Computed values

We ran optB88-vdW//rev-vdW-DF2 on a (110)-oriented surface of Si$_2$W (I4/mmm) (axes: 3.2 × 3.2 × 7.9 Å) (remark: not checked against measurements) and found that its surface energy is 2.4 J/m2. We ran r²SCAN-D4/SMD//B3LYP-D4 with no outer waters on the aqueous conversion of [SbF(OH)2(H2O)] (seesaw, singlet) to [SbF(OH)2(H2O)2] (square pyramidal, singlet) (balanced by liquid water) (remark: not checked against measurements) and found that its standard Gibbs energy change at 25 °C is 10.0 kJ/mol. When monoclinic β-Ga$_2$O$_3$ (C2/m) with 8.33% of the Ga atoms replaced by Ce (3.2×10²¹ cm⁻³) (periodic array of neutral dopants, site beside 6 O, at the undoped r2SCAN lattice, site symmetry m) is calculated with r2SCAN (remark: not checked against measurements), the mean nearest-neighbor distance of Ce is 2.294 Å, the shortest nearest-neighbor distance of Ce is 2.207 Å, the longest nearest-neighbor distance of Ce is 2.386 Å, the displacement of Ce from the lattice site is 0.36 Å, the magnetic moment per dopant is 0.84 μB and the mean nearest-neighbor distance of the replaced atom in the undoped host is 1.998 Å. When the vacancy–Sn complex ($\mathrm{V_{O}}$–$\mathrm{Sn_{Hf}}$) in monoclinic HfO$_2$ (P2$_1$/c) (on the O site with 3 Hf neighbours at a mean 2.08 Å, net spin 1 μB at charge +1 and 0 μB at charge 0) is calculated with DD-r²SCAN (remark: one charge is never the lowest (negative U); the host also self-traps holes; such values missed their lab check), the emission width at 0 K (hole capture at charge 0) is 0.50 eV. We ran HSE06-D3(BJ)//r²SCAN+rVV10 with a ωB97M-V cluster correction on the etch step (*Si)2(*SiF)Si• + CH3Cl(g) → (*Si)2(*SiF)SiCl + CH3(g) (the dangling bond taking Cl from CH3Cl) on Si(100)-(2×1):F with one F per dimer atom (1.18 nm² cell) (remark: r2SCAN+rVV10 missed its lab check on barriers; semilocal DFT tends to lower or remove radicals' barriers) and found that its activation barrier (from the adsorbed state) is 0.59 eV, its transition-state energy (relative to the separated reactants) is 0.23 eV, its reverse barrier (from the adsorbed products) is 0.81 eV and its overall barrier (largest rise from any state to a later one, desorption included) is 0.59 eV. We ran RPBE on Heusler LuPd2In (Fm-3m) and found that its lattice constant a is 6.798 Å. Experiment gives it a = 6.635 Å (powder X-ray diffraction). We ran transition-state theory on optB88-vdW//r²SCAN+rVV10 (no better than guessing on published processes) on the initial uptake of bis(ethylbenzene)molybdenum with no inhibitor on Mo(110) (bare) versus the hydroxylated monoclinic ZrO$_2$($\bar{1}$11) surface (4.5 bridging OH groups per nm²) (precursor at 10 Pa) (remark: r2SCAN+rVV10 missed its lab check on sticking probabilities; first steps on ideal surfaces, not a film's selectivity; the limits are for a further step that takes 1 s or no time; this approach missed its lab check on selectivity; uptake on Mo(110) may be too high; uptake on ZrO2 is rough) and found that its lower limit of log10 of the uptake rate on Mo(110) over that on ZrO2 (150 °C) is 5.6, its lower limit of log10 of the uptake rate on Mo(110) over that on ZrO2 (250 °C) is 5.6, its lower limit of log10 of the uptake rate on Mo(110) over that on ZrO2 (350 °C) is 5.6, its upper limit of log10 of the uptake rate on Mo(110) over that on ZrO2 (150 °C) is 9.4, its upper limit of log10 of the uptake rate on Mo(110) over that on ZrO2 (250 °C) is 9.8 and its upper limit of log10 of the uptake rate on Mo(110) over that on ZrO2 (350 °C) is 9.0. When a substrate-free ZrO$_2$ film with a thickness of 6 cation layers, cut parallel to the (001) plane of the polar Pca21 crystal (polar axis c, 1×2 cell, with 2 × (OH⁻ added on the positive face and H⁺ added on the negative face) per 53 Å² cell) is calculated with one-shot HSE06 on r²SCAN+rVV10 orbitals and geometries (remark: not checked against measurements; sensitive to the arrangement of H; the k-mesh can miss a band edge), the electron affinity (from the bulk band edge, polarization's positive face) is 1.88 eV and the electron affinity (from the bulk band edge, polarization's negative face) is 0.96 eV. When the reaction C2F3O2* + H* → CF3COOH at a full inhibitor layer of CF3COOH (bound by CF3COOH + OH* → C2O2F3* + H2O; 3.6 per nm²) on amorphous Al$_2$O$_3$ surface bearing 7.2 OH groups per nm² (1.11 nm² cell) is calculated with r²SCAN+rVV10 (remark: one patch of a glass that a learned potential made; the slab has a lower form), the H-O distance at the transition state (a bond that the reaction forms) is 1.17 Å, the O-H distance at the transition state (a bond that the reaction breaks) is 1.28 Å, the O-Al distance at the transition state (a bond that the reaction breaks) is 2.29 Å, the lower bound on the transition state's imaginary frequency is 688 cm-1 and the zero-point correction to the activation barrier is -0.13 eV. When host Hf-O bond close to the interface of an amorphous HfO$_2$ film on amorphous InGa$_3$Zn$_2$O$_8$ (3.0 Å into the amorphous HfO2 from interface 1, total charge 0, reaction: among the atoms of Hf-O + HF, a step that breaks O-Hf, O-H, O-Hf, O-Hf, Hf-O, Hf-O and Hf-F and forms Zn-O, O-Hf, O-Hf, O-Hf, O-Hf, O-Hf, O-H, Hf-F, Hf-O, Hf-F and Hf-O) is calculated with r²SCAN+rVV10 (remark: one path at one site in one model; may include a change elsewhere in the stack; not checked against measurements), the energy of the initial state relative to the neutral site alone and HF in the gas is -1.05 eV and the energy of the final state relative to the neutral site alone and HF in the gas is -1.01 eV. When OH adsorbed on Al/Ir-terminated IrAl(110) (1.02 nm² cell) is calculated with optB88-vdW//rev-vdW-DF2 (remark: not checked against measurements), the mean formation energy per adsorbate (1.0 per nm², against H2O(g) and H2(g)) is -0.66 eV and the mean formation energy per adsorbate (3.9 per nm², against H2O(g) and H2(g)) is -0.73 eV. When a Ga atom (neighbours O at 1.84, 1.85 and 1.86 Å; H at 1.62 Å; nearest metal Zn at 2.97 Å; 1.62 Å from the defect) at an O vacancy holding one H (charge 0; as H on metal; the missing O was bonded to 2 In and 1 Ga; nearest metals In at 1.9 Å, Ga at 2.0 Å, In at 2.2 Å, Zn at 3.9 Å and Zn at 3.9 Å) in low-density a-InGaZnO$_4$ (ρ = 5.53 g/cm³) is calculated with r2SCAN (remark: not checked against measurements; a learned potential made the glass; this method's Ga and In couplings were 30 to 70% too small in two measured radicals; the isotropic part lacks core polarization; this form is never the stable one in HSE06), the isotropic ⁶⁹Ga hyperfine coupling is 170 MHz, the principal ⁶⁹Ga hyperfine value (smallest in size) is 154 MHz, the principal ⁶⁹Ga hyperfine value (middle in size) is 155 MHz and the principal ⁶⁹Ga hyperfine value (largest in size) is 199 MHz. When the SiO$_2$ model cluster Si(OSiH$_3$)(OH)$_2$-OSiH$_3$ at the second intermediate of its silicon–oxygen bond cleavage by HF in aqueous medium (2 further explicit waters, etchant at 1 mol/L, associative path; at this point: adduct) is calculated with B3LYP-D4/C-PCM, the Si-O distance (bond to the leaving group) is 1.887 Å, the Si-F distance (new bond) is 1.702 Å and the angle between the new bond and the bond to the leaving group is 179 degrees. When H2O adsorbed on a full inhibitor layer of ethanethiol (bound by EtSH → C2H5S* + ½ H2; 6.3 per nm²) on bare Ru(0001) surface (1.57 nm² cell) is calculated with r²SCAN+rVV10 (remark: this method missed its lab check on layers' densities and losses), the molecular adsorption energy (negative if bound) is -0.22 eV. When the reaction Ir(EtCp)(cod)* → Ir(cyclo[CCH2CH2CHCHCH2CH2CH])(EtCp)* + H* on Ir(111) precovered with 5.0 O per nm² (1.61 nm² cell, cod: 1,5-cyclooctadiene) is calculated with harmonic transition-state theory on optB88-vdW//rev-vdW-DF2 (remark: the same calculation in rev-vdW-DF2 missed its lab check on clean surfaces' barriers; the barrier may be too high, as the path starts above the reactants' lowest state; any barrier to entering the layer is left out; may be too fast, as any rise to the separated fragments isn't counted), the log10 of the reaction probability per collision from the gas (300 °C, if the layer doesn't block it) is 0.0. We ran transition-state theory on rev-vdW-DF2//r²SCAN+rVV10 on bis(acetylacetonato)dioxomolybdenum adsorbed on a full inhibitor layer of acetylacetone (enol) (bound by Hacac + NH2* → C5H7O2* + NH3; 3.4 per nm²) on amorphous Si$_3$N$_4$ with surface densities of 4.3 NH$_2$ and 4.3 NH per nm² (1.16 nm² cell, gas at 10 Pa) (remark: not checked against measurements; crowded by its periodic images; one patch of a glass that a learned potential made; the slab has a lower form; with estimated vibrations) and found that its log10 of the equilibrium fractional coverage by the intact molecule, ignoring reactions (250 °C) is -6.3. When MoO2Cl2 adsorbed on a full inhibitor layer of ethanethiol (bound by EtSH → C2H5S* + ½ H2; 5.9 per nm²) on bare Mo(110) surface (1.54 nm² cell) is calculated with transition-state theory on optB88-vdW//r²SCAN+rVV10 (remark: not checked against measurements; it binds more strongly between the inhibitors; the adsorbed precursor is ionized, so this holds only at about one per cell; with estimated vibrations), the Arrhenius activation energy of molecular desorption (400 °C) is 1.10 eV, the log10 of the rate constant of molecular desorption in s⁻¹ (250 °C) is 5.8, the log10 of the rate constant of molecular desorption in s⁻¹ (400 °C) is 8.2 and the log10 of the rate constant of molecular desorption in s⁻¹ (550 °C) is 9.7. We ran r²SCAN with HSE06 band edges on an interstitial Mn atom in β-Ga$_2$O$_3$ (with the pure elements as reservoirs) (remark: a lower state may be missing; not checked against measurements) and found that its formation energy with Fermi level in mid gap is -0.05 eV and its most stable charge with Fermi level in mid gap is 2 e. When a pair of neutral Ru and I atoms in vacuum (lowest electronic state found) is calculated with scalar-relativistic r²SCAN, the highest occupied orbital energy (1.4 Å apart) is -4.77 eV, the highest occupied orbital energy (1.5 Å apart) is -4.67 eV, the highest occupied orbital energy (1.6 Å apart) is -5.27 eV, the highest occupied orbital energy (1.8 Å apart) is -5.04 eV, the highest occupied orbital energy (2 Å apart) is -4.84 eV and the highest occupied orbital energy (2.2 Å apart) is -4.76 eV. When the gas-phase abstraction Ir(EtCp)(chd) + H → Ir(cyclo[CH2CHCHCHCHCH])(EtCp) + H2 (chd: 1,3-cyclohexadiene) is calculated with PW6B95-D3(BJ)//ωB97X-D3(BJ) (remark: the same calculation in ωB97M-V missed its lab check on activation energies), the activation enthalpy at 298 K (from separated reactants, doublet path) is 6.2 kJ/mol. When D022-Ga$_3$Ti (I4/mmm) (r2SCAN structure) is calculated with r²SCAN + SOC + Boltzmann transport with a constant mean free path (remark: the same calculation in r2SCAN missed its lab check; a component's sign depends on the scattering that is assumed), the ordinary weak-field Hall coefficient at 295 K (negative if electron-like) (field along a) is 2.03 ×10⁻¹⁰ m³/C, the ordinary weak-field Hall coefficient at 295 K (negative if electron-like) (field along c) is 2.58 ×10⁻¹⁰ m³/C and the ordinary weak-field Hall coefficient at 295 K (negative if electron-like) (averaged over directions) is 2.21 ×10⁻¹⁰ m³/C. When imidazole adsorbed on amorphous SiO$_2$ surface bearing 4.1 OH groups per nm² (1.45 nm² cell) is calculated with r²SCAN+rVV10 (remark: one patch of a glass that a learned potential made; the slab has a lower form), the change in the cell's dipole moment on adsorption (positive if its positive end points outward) is -0.08 e Å, the zero-point correction to the adsorption energy is 0.04 eV and the harmonic entropy of adsorption (250 °C, 1 bar) is -167 J/(mol K). We ran r2SCAN on the H–C complex ($\mathrm{H_{i}}$–$\mathrm{C_{B}}$) in zincblende BN (charge +1, C3v symmetry, local vibrational mode: the only one, mainly a stretch of N-H) (remark: rough, as the stretch pulls hard on its neighbours) and found that its harmonic wavenumber is 2668 cm-1, its harmonic wavenumber (96-site cell, one k-point) is 2735 cm-1, its harmonic wavenumber (D in place of the defect's H) is 1940 cm-1 and its harmonic wavenumber (¹⁵N in place of ¹⁴N at an N 1.05 Å from the defect's H) is 2665 cm-1. When MoSi2-type PdZr$_2$ (I4/mmm) (r2SCAN structure) is calculated with r²SCAN + Boltzmann transport with a constant mean free path (remark: this method missed its lab check), the ordinary weak-field Hall coefficient at 295 K (negative if electron-like) (field along a) is 2.41 ×10⁻¹⁰ m³/C, the ordinary weak-field Hall coefficient at 295 K (negative if electron-like) (field along c) is -0.725 ×10⁻¹⁰ m³/C and the ordinary weak-field Hall coefficient at 295 K (negative if electron-like) (averaged over directions) is 1.37 ×10⁻¹⁰ m³/C. We ran ωB97M-V//ωB97X-D3(BJ) on the gas-phase dissociation CH3CHFCH3 → CH3CHFCH2 + H (parent molecule: 2-fluoropropane) (remark: not checked against measurements) and found that its bond dissociation energy at 0 K is 4.37 eV. When the gas-phase dissociation MgCpH → MgCp + H is calculated with CCSD(T)//ωB97X-D3(BJ) (remark: not checked against measurements), the bond dissociation energy at 0 K is 3.02 eV. We ran r2SCAN on Al$_5$Ba$_5$Sn (P$\bar{6}$m2) (r2SCAN structure) and found that its product ρλ of resistivity and mean free path (constant mean free path, along a) is 44.6 ×10⁻¹⁶ Ω m², its product ρλ of resistivity and mean free path (constant mean free path, along c) is 52.9 ×10⁻¹⁶ Ω m² and its product ρλ of resistivity and mean free path (constant mean free path, from the conductivity's mean over directions) is 47.1 ×10⁻¹⁶ Ω m². When Zr_Hf in free-standing monolayer 1T-HfSe$_2$ is calculated with HSE06 (remark: such sites, shapes and spins missed their lab check), the net spin moment (charge 0) is 0.0 μB, the distance from the Zr atom to its nearest neighbour, Se (charge 0) is 2.69 Å and the Bader charge of the Zr atom (charge 0) is 2.09 e. When planar-constrained hexagonal h-AlN with 16.7% of the cations replaced by Y (clamped to the wurtzite phase's (0001) plane at -1% biaxial strain, one quasi-random Al40Y8N48 cell) is calculated with PBEsol (remark: not checked against measurements), the lattice constant a is 3.198 Å and the lattice constant c is 4.704 Å. We ran RPBE//rev-vdW-DF2 on *CH$_3$NHCH$_2$ → *CH$_3$NHCH + *H over W(110) (remark: not checked against measurements) and found that its reaction energy (each species adsorbed separately) is -0.42 eV. We ran ωB97M-V//ωB97X-D3(BJ) on the gas-phase dissociation AlMe2(OAc)⁺ → AlMe(OAc)⁺ + CH3 (remark: not checked against measurements) and found that its dissociation energy at 0 K is 0.77 eV. When the reaction Ni(PF3)4(g) + Al(CH3)3(g) → NiAl(s) + 4 PF3(g) + 3/2 C2H6(g) is calculated with ωB97M-V with measured sublimation enthalpies and rev-vdW-DF2's formation energy of the solid (remark: this method missed its lab check), the reaction enthalpy at 298 K is -0.92 eV.